DFT results

Task: estimate the r²SCAN+rVV10 result for HgGa2SnAsP3 (#8).
Answer: hydrogenic donor binding energy 3.7 meV, hydrogenic donor radius 127.5 Å and static dielectric constant for point-charge screening 15.1

Q: What does r²SCAN give for LiCa2CeSeS3 (#62) (remark: the magnetic order is undecided)?
A: The FM stabilisation energy against the most favourable competing order is 0.0 meV per magnetic atom.

Task: estimate the r²SCAN result for ScCuGe (#189).
Answer: enthalpy of formation -0.71 eV/atom

Q: What does RPBE give for a Ba2Hg5In(001) slab (#59) (remark: relaxed again to a volume 10% larger than its try's)?
A: The E_ads(O) from RPBE is -0.22 eV, the ΔE_CO* (RPBE) is -0.31 eV and the ΔE_O* − ΔE_CO* from RPBE is 0.08 eV.

Q: What does HSE give for LiCa5V3O9 (#12) (remark: the magnetic order is undecided)?
A: The total magnetic moment per atom is 0.00 μB per atom.

Q: What does r²SCAN+rVV10 give for Ge2ClF3 (#19)?
A: The energy gain upon hole self-trapping is 1.26 eV and the depth of the hole polaron level is 3.20 eV.

Q: What does r²SCAN give for LiCoH3 (#221)?
A: The volume per atom is 6.7 Å3/atom.

Task: estimate the HSEsol result for Mg8PtCd7Sn16P32 (#81).
Answer: volume per atom 24.4 Å3/atom

Task: estimate the r²SCAN result for Mo2Sb2O11 (#2).
Answer: total magnetic moment per atom 0.00 μB per atom

Q: What does r²SCAN+rVV10 give for a Zr15Ag2Hg2Sn(101) slab (#84)?
A: The surface energy per unit area is 2.05 J/m^2.

Q: What does r²SCAN give for NiTh2O4 (#164)?
A: The volume per atom is 14.3 Å3/atom.

Task: estimate the r²SCAN result for Pd3In7 (#229).
Answer: enthalpy of formation -0.46 eV/atom
In the lab, Pd3In7 (Im-3m) shows a formation enthalpy of -430 kJ/mol (300 K, high-temperature direct drop calorimetry).

Q: What does r²SCAN give for Hf2Sb (#139)?
A: The calculated E_gap is 0.00 eV.

Q: What does r²SCAN give for AgIn5Hf2(BO3)8 (#2)?
A: The electronic contribution to the dielectric constant from r2SCAN is 3.56.

Task: estimate the G₀W₀@r²SCAN result for calcite-type InBO3 (R-3c) (start: r²SCAN).
Answer: minimum direct gap from r²SCAN-based G₀W₀ 6.05 eV and energy difference between the lowest direct and fundamental quasiparticle gaps (G₀W₀, r²SCAN starting point) 0.49 eV

Task: estimate the r²SCAN+U result for Mg24Zn4CrV3O32 (#139) (remark: the magnetic order is undecided).
Answer: largest atom-resolved magnetic moment 3.14 μB, saturation magnetic polarisation J_s 0.02 T and FM stabilisation energy against the most favourable competing order -53 meV per magnetic atom